{"compound": "GeSb2Te4", "space_group": "R3m", "system": "+5.4% shear strain between [1-100] and [11-20]", "method": "DFT (LDA)", "computed band gap Eg [eV]": 0.00}
{"compound": "TaSiC2", "space_group": "Pmm2", "method": "rev-vdW-DF2", "average volume per atom [Å^3/atom]": 11.7}
{"compound": "rhombohedral ordered MnCo₂In₀.₅Al₀.₅", "space_group": "R3̄m", "method": "MACE-MPA-0 (machine-learned potential)", "lowest ω_opt(Γ) (< 0 if imaginary) [cm^-1]": 124.2}
{"compound": "ordered NbMo₀.₅W₀.₅S₄", "system": "2D sheet, in-plane εxx = εyy = +1%", "method": "DFT-PBEsol", "DOS within ~0.2 eV of EF [states/eV per atom]": 0.354}
{"compound": "Pd3Hg", "space_group": "Pm-3m", "method": "DFT-PBEsol", "bulk elastic modulus [GPa]": 175}
{"compound": "hexagonal boron nitride (BN)", "space_group": "P6̄m2", "system": "+4.5% equibiaxial strain in (0001), other strain components zero", "method": "HSE06@PBE", "computed band gap Eg [eV]": 5.38, "expt.": "unstrained BN (P-6m2): optical gap 6.04 eV (deep-UV cryogenic micro-photoluminescence of the exciton)"}
{"compound": "cubic tungsten disulfide (WS₂)", "space_group": "Pa3̄", "method": "rev-vdW-DF2", "DOS within ~0.4 eV of EF [states/eV per atom]": 1.035, "G_Hill [GPa]": 59.80, "Hill-averaged Young's modulus [GPa]": 158.8, "relative energy vs. the 2H polytype [meV per atom]": 655.0, "Poisson's ratio (Hill)": 0.328, "polycrystalline longitudinal sound velocity [km s⁻¹]": 5.396, "expt.": "WS2 (P63/mmc): Young's modulus 302.4 GPa (monolayer)"}
{"compound": "monoclinic Cr₅Si₆Sr₅", "space_group": "Cm", "system": "with the lattice vectors of Sr₅Mo₅Si₆", "method": "DFT-PBEsol", "remark": "doubtful", "DOS within ~0.4 eV of EF [states/eV per atom]": 0.604, "DOS spin polarization near EF [%]": 10.34, "max. atomic spin moment ms [Bohr magnetons]": 2.075}
{"compound": "rhombohedral B₂In₃N₅", "space_group": "R3m", "method": "PET-OMAD-S (machine-learned potential)", "formation energy per atom [eV atom⁻¹]": 0.11}
{"compound": "C36 Laves phase Co₂Nb", "system": "pressurized to 20 GPa", "method": "DFT-PBEsol", "DOS within ~0.4 eV of EF [states/eV per atom]": 1.372}
{"compound": "tetragonal ordered CsBr₀.₅I₀.₅", "space_group": "P4/mmm", "method": "MACE-MPA-0 (machine-learned potential)", "average volume per atom [Å^3/atom]": 46.4}
{"compound": "trigonal Cd₂SeTe₂Zn", "space_group": "P3m1", "system": "(101̄0)-plane biaxial strain: +0.8%", "method": "PBE0@PBE", "computed smallest valence-to-conduction band gap at the same k-point [eV]": 1.449}